Computed values

Formula  Symmetry  System  Method  Result  measured
GdCuOSe  P4/nmm  -  DFT (PBE)  atomic volume 17.0 Å^3/atom  -
Rb3Ba2BiI4  P6_3/mmc  -  DFT (r2SCAN)  calculated band-gap energy 1.28 eV  -
Pd2AuIn4Ga2  C2/m  -  DFT (r2SCAN)  formation energy -0.38 eV per atom  -
Ba2CoFeO6  P-3m1  -  r2SCAN+U  atomic volume 13.3 Å^3/atom  -
La2NiO4  I4/mmm  transition: Néel  r2SCAN fit to orders, Monte Carlo  Néel point from a spin-model fit to magnetic orders 264 K  La2NiO4 (phase not stated): Néel temperature = 325 K
Na5ScO2F4  P-3m1  compare: mixture  DFT (PBEsol)  PBEsol band gap 4.25 eV  -
KFeO2  I-42d  -  r2SCAN+U+rVV10  formation energy -1.79 eV per atom  KFeO2 (Pbca): formation enthalpy = -691 kJ/mol (298 K, thermochemical tables)
Rb3AuO3  C2/m  -  DFT (PBE)  calculated minimum direct band gap 1.80 eV  -